First-principles data

ZnBeO2 (zinc beryllium oxide) (Pna2_1, #33) by r2SCAN+rVV10 -> enthalpy of formation -2.32 eV per atom
KTbSe4 (potassium terbium selenide) (P4/nbm, #125) by DFT-HSE06 (remark: 4f levels left out) -> theoretical electronic band gap 1.23 eV [expt.: band gap 1.65 eV (UV-vis reflectance)]